DFT results

crystal	symmetry	case	functional	remark	volume [Å³ per atom]	experimental value
Hf3 O8 Si1	Cmmm, No. 65	-	CHGNet 0.3.0 (machine-learned potential)	-	11.4	-
rock-salt aluminum nitride	-	-	rSCAN	-	8.2	AlN (P63mc): volume 10.43 Å³/atom (diffraction)
As1 B2 N1	C2/m, No. 12	-2% biaxial strain parallel to (001)	GFN1-xTB (tight binding)	-	9.9	-
Al1 C2 Sc1 Zn1	P-4m2, No. 115	under 6 GPa	PET-OMat-S (machine-learned potential)	-	12.9	-
LaYTi2O6	P4/mmm	-	MACE-MPA-0 (machine-learned potential)	-	12.1	-
Mo1 O6 Re1	P4/mmm, No. 123	under 7.5 GPa	r²SCAN	-	13.1	-
Cu1 La1 O1 Te1	P4/nmm, No. 129	-	CHGNet 0.3.0 (machine-learned potential)	-	20.9	-
Hg3 S2 Se1	P3m1, No. 156	under 4 GPa	Stillinger-Weber (force field)	-	24.6	-
K2 Nb1 O6 Ta1	R3m, No. 160	-0.75% biaxial strain parallel to (0001)	GGA-PBE	-	13.0	-
Hf4ZrCN4	R3m	-2% biaxial strain in the (0001) plane	PET-MAD-S 1.6 (machine-learned potential)	-	11.6	-
Al1 As1 Cd3 Ni3	Pmm2, No. 25	under 2.5 GPa	GGA-PBEsol	-	15.0	-
Ba2Mn2Sb2O	P63/mmc	-0.5% uniaxial strain along [0001]	PET-OMat-S (machine-learned potential)	-	29.0	unstrained Ba2Mn2Sb2O (P63/mmc): volume 27.50 Å³/atom (diffraction)
GaAlP2	R3m	-	GGA-PBE	-	20.9	-
hexagonal FeGe	P6/mmm	spins alternating (0001) planes	GGA-PBEsol	-	13.9	FeGe (P213): volume 12.89 Å³/atom (diffraction)
Nb1 O10 Ta3	Pm, No. 6	-	MACE-MPA-0 (machine-learned potential)	-	14.3	-
Cd2 S1 Se1	P3m1, No. 156	-	GGA-PBEsol	-	26.5	-
LaYO3 (lanthanum yttrium oxide)	P3m1, No. 156	-	revPBE	-	15.5	-
N3 Nb2 Ta1	P21/m, No. 11	ε_[001] = -2%, uniaxial	PET-OMat-S (machine-learned potential)	-	10.9	-
Al1 N2 Sc1	R3m, No. 160	+0.75% biaxial strain parallel to (10-10)	GGA-PBEsol	-	12.4	-
Ag2 N1 P1 S4	Cm, No. 8	+1.6% biaxial strain parallel to (001)	PBE+D3(BJ)	-	18.8	-
H6 Ti1 Zn1	R-3m, No. 166	under 20 GPa	PET-OMat-S (machine-learned potential)	doubtful: it relaxed to a cell whose proportions differ from the given one's by over 8%	5.3	-
C2 Ge1 Mo1	P63mc, No. 186	under 6 GPa	PET-OMat-S (machine-learned potential)	-	12.3	-
Cu1 O1 Sc1 Te1	Pmm2, No. 25	+1% biaxial strain parallel to (001)	GGA-PBEsol	-	17.9	-
Ca1 F6 Pd1	R-3, No. 148	-	RPBE	-	14.9	volume 14.18 Å³/atom (diffraction)
Ge2 Sb1 Ta1	R3m, No. 160	-	MACE-MPA-0 (machine-learned potential)	doubtful: it relaxed to a cell whose proportions differ from the given one's by over 8%	21.3	-
ScTaO4 (scandium tantalate)	P-4m2, No. 115	-	GGA-PBEsol	-	10.4	-
Al1 Fe2 Gd3 Ge2	Cmcm, No. 63	-	PBE+U	-	20.6	-
NaLiTa2O6	R32	-	r²SCAN	-	11.3	-
Al3 Ga1 In1 P5	Imm2, No. 44	-2.4% biaxial strain parallel to (010)	GGA-PBEsol	-	20.6	-
WZ indium(III) phosphide	-	-	GGA-PBEsol	-	25.4	InP (F-43m): volume 25.03 Å³/atom (diffraction)
Ge1 O4 Sn1	P-421m, No. 113	-	r²SCAN	-	10.7	-
CuPt-ordered Ga2PAs	R3m	-	r²SCAN+D4	-	21.2	-